At the DFT-LDA level, D022 Al3V (space group I4/mmm) shows an average Fermi velocity of 2.113 10⁵ m/s.

At the optB88-vdW level, Bi2TeSe (space group R-3m) (remark: doubtful) shows an average Fermi velocity of 8.553 10⁵ m/s.

According to r2SCAN meta-GGA, ZnBC (space group P-6m2) (remark: doubtful) has an average Fermi velocity of 8.867 10⁵ m/s.

According to PBE+D3(BJ), SnCuO2 (space group P4mm) (under biaxial strain of -3.6% in the (001) plane, other dimensions fixed) (remark: doubtful) has an average Fermi velocity of 4.597 10⁵ m/s.

According to DFT (PBEsol), Al2CuNi (space group R3m) (remark: doubtful) has an average Fermi velocity of 4.959 10⁵ m/s.

According to RPBE, NiPtCoFe (space group Pmmm) (+0.75% strain applied along the [010] axis) (remark: doubtful) has an average Fermi velocity of 3.846 10⁵ m/s.

At the DFT (PBE) level, omega-phase Ti shows an average Fermi velocity of 2.212 10⁵ m/s.

According to r2SCAN meta-GGA, TaNbC2 (space group P4/mmm) (on the lattice of TaNbN2) (remark: doubtful) has an average Fermi velocity of 9.296 10⁵ m/s.

At the r2SCAN meta-GGA level, tetrataenite (FeNi) (remark: doubtful) shows an average Fermi velocity of 5.167 10⁵ m/s.

At the r2SCAN meta-GGA level, MnTe (space group P6_3/mmc) (P = 4 GPa) shows an average Fermi velocity of 3.896 10⁵ m/s and a maximum local spin moment of 3.878 Bohr magnetons. In experiments on MnTe (P63/mmc), the ordered moment is 4.62 μB (for Mn, at 2 K, by neutron diffraction, on a single crystal).

According to PBE+D3(BJ), AlLa3 (space group Pm-3m) (in the unit cell of La3Sn) (remark: doubtful) has an average Fermi velocity of 3.054 10⁵ m/s.

According to r2SCAN meta-GGA, LaGe3 (space group Pm-3m) (remark: doubtful) has an average Fermi velocity of 6.220 10⁵ m/s.

According to optB88-vdW, SnPtMgLi (space group F-43m) (remark: doubtful) has an average Fermi velocity of 9.559 10⁵ m/s.

At the DFT (PBE) level, B2 MoW (remark: doubtful) shows an average Fermi velocity of 5.963 10⁵ m/s.

According to DFT (PBE), Ag3Ni (space group Pm-3m) has an average Fermi velocity of 4.547 10⁵ m/s, a G_Hill of 29.59 GPa, a polycrystalline Young's modulus (Hill) of 81.36 GPa, an elastic stiffness constant C11 of 128.1 GPa, an elastic stiffness constant C12 of 98.13 GPa and an elastic stiffness constant C44 of 46.57 GPa.

At the DFT (PBEsol) level, Ge2Si (space group I4/mmm) shows an average Fermi velocity of 11.79 10⁵ m/s and a ΔE relative to Cmcm of 329.9 meV per atom.

According to r²SCAN+rVV10, Ag2InSn (space group Cmmm) has an average Fermi velocity of 11.96 10⁵ m/s.

According to rev-vdW-DF2, rock-salt TaN has an average Fermi velocity of 10.11 10⁵ m/s.

At the optB88-vdW level, CoPtOSe (space group R3m) shows an average Fermi velocity of 3.233 10⁵ m/s.

According to RPBE, In2Ni (space group I4/mmm) (remark: doubtful) has an average Fermi velocity of 6.903 10⁵ m/s.

At the RPBE level, ZrN (space group P63/mmc) (remark: doubtful) shows an average Fermi velocity of 4.527 10⁵ m/s.

According to PW91, L12 TiCo3 (space group Pm-3m) (remark: doubtful) has an average Fermi velocity of 2.372 10⁵ m/s.

According to DFT (PBEsol), simple cubic Ge (remark: doubtful) has an average Fermi velocity of 14.25 10⁵ m/s.

According to DFT (PBEsol), Co3Mn (space group R-3m) has an average Fermi velocity of 2.635 10⁵ m/s, a degree of spin polarisation around EF of -40.67 % and a maximum local spin moment of 2.704 Bohr magnetons. Measurements on Co0.75Mn0.25 (alloy, Fm-3m) find an ordered moment of 0.6 μB (for Co, average moment).

According to DFT (PBE), hcp Ni (space group P6_3/mmc) (remark: doubtful) has an average Fermi velocity of 2.184 10⁵ m/s.

At the DFT (PBEsol) level, NbP (space group Fm-3m) (remark: doubtful) shows an average Fermi velocity of 6.139 10⁵ m/s.

According to WC, Rh3Pd (space group Pm-3m) (remark: doubtful) has an average Fermi velocity of 3.055 10⁵ m/s.

At the revTPSS level, Re2Nb (space group I4/mmm) (remark: doubtful) shows an average Fermi velocity of 5.952 10⁵ m/s.

At the DFT (PBE) level, In2NP (space group P-6m2) shows an average Fermi velocity of 2.291 10⁵ m/s.

According to DFT (PBEsol), L10 CuAu (space group P4/mmm) ((001) biaxial strain, ε = +0.5%) (remark: doubtful) has an average Fermi velocity of 9.375 10⁵ m/s and a strain-induced change in total energy of 0.585 meV per atom.

At the DFT (PBE) level, NiAl3 (space group R-3m) (+0.75% biaxial strain in the (0001) plane) (remark: doubtful) shows an average Fermi velocity of 6.511 10⁵ m/s.

At the WC level, hexagonal close-packed Ir (remark: doubtful) shows an average Fermi velocity of 5.275 10⁵ m/s.